Calculations on CaNiGa₂ [#63] with PBEsol yield a volume per atom of 17.5 Å3/atom. When it is measured, the volume is 18.29 Å³/atom (293 K, diffraction).

With PBEsol, we obtain for ScHfP₂ [#141] a formation energy from the elements of -1.48 eV atom⁻¹.

Calculations on Sr₂BiSbO₆ [#148] with r2SCAN yield an average ε_∞ of 4.598, a directionally averaged long-wavelength refractive index of 2.144 and an optical birefringence (extraordinary minus ordinary) of -0.081.

Calculations on Hf₃TiCN₂ [#107] with PBEsol yield a volume per atom of 12.7 Å3/atom.

Calculations on CsLi2AsBr6 [R-3] with r²SCAN+SOC yield an electron effective mass of 1.25 m_e.

Calculations on BiSb₃P₄S₄ [#1] with vdW-DF-cx yield a calculated bandgap of 0.79 eV.

Calculations on Cs₂BaCl₄ [#139] with r2SCAN (remark: doubtful) yield a direction-averaged hole mass m_h (harmonic mean) of 3.346 m_e.

With HISS, we obtain for Na₂S₂O₅ [#11] a calculated bandgap of 5.28 eV.